According to DFT (LDA), tetragonal MgTl<sub>2</sub>SiTe<sub>4</sub> [I-42m, #121] has a heat of formation of -0.3 eV atom⁻¹.
At the SevenNet-l3i5 (machine-learned potential) level, ζ-Cu<sub>10</sub>Sn<sub>3</sub> [P6<sub>3</sub>/m, #176] shows a heat of formation of 0.0 eV atom⁻¹.
According to DFT-PBEsol, tetragonal ordered HgSe<sub>0.4</sub>Te<sub>0.6</sub> [I-4m2, #119] has a heat of formation of -0.1 eV atom⁻¹.
According to LAK, a 2D form of triclinic Sb<sub>2</sub>SeTe<sub>2</sub> [P-1, #2] (1-layer) (remark: doubtful: it includes the strain energy of another functional's geometry) has a heat of formation of 0.0 eV atom⁻¹.
At the hybrid DFT (HSE06) level, In3GaSbAs3 [Pm] shows a heat of formation of -0.2 eV atom⁻¹.
At the DFT (r2SCAN) level, PtSi [I4/mcm] shows a heat of formation of -0.6 eV atom⁻¹. As measured, PtSi (Pnma) has a formation enthalpy of -120 kJ/mol, or -0.62 eV/atom (298.15 K).
According to DFT-PBEsol, Cr3N2 [R-3c] has a heat of formation of -0.6 eV atom⁻¹.
According to TPSS, trigonal PbHgSSe [P3m1, #156] (remark: doubtful: it includes the strain energy of another functional's geometry) has a heat of formation of -0.3 eV atom⁻¹.
At the DFT-PBEsol level, hexagonal La<sub>2</sub>LuScO<sub>6</sub> [P-6m2, #187] shows a heat of formation of -3.5 eV atom⁻¹.
According to MACE-MPA-0 (machine-learned potential), tetragonal ordered La<sub>2</sub>FeAl<sub>0.5</sub>Ga<sub>0.5</sub>C [I4/mmm, #139] has a heat of formation of -0.3 eV atom⁻¹.
According to hybrid DFT (HSE06), orthorhombic CaAs<sub>2</sub> [Pnma, #62] (remark: doubtful: it includes the strain energy of another functional's geometry) has a heat of formation of -0.8 eV atom⁻¹.
At the PET-OMat-S (machine-learned potential) level, orthorhombic FePtMn<sub>2</sub>Ni<sub>4</sub> [Amm2, #38] shows a heat of formation of -0.1 eV atom⁻¹.
According to DFT-PBEsol, tetragonal YCo<sub>4</sub>Sn<sub>2</sub>Ge<sub>4</sub> [I-42m, #121] has a heat of formation of -0.4 eV atom⁻¹.
According to r²SCAN+D3(BJ)-ATM, Sc6Sb5Se [C2/m] has a heat of formation of -1.3 eV atom⁻¹.
At the DFT-PBEsol level, trigonal Ba<sub>3</sub>Ta<sub>2</sub>CrO<sub>9</sub> [P-3m1, #164] shows a heat of formation of -2.9 eV atom⁻¹.
At the WC level, tetragonal SrCuRhSb<sub>2</sub> [P4/nmm, #129] shows a heat of formation of -0.6 eV atom⁻¹.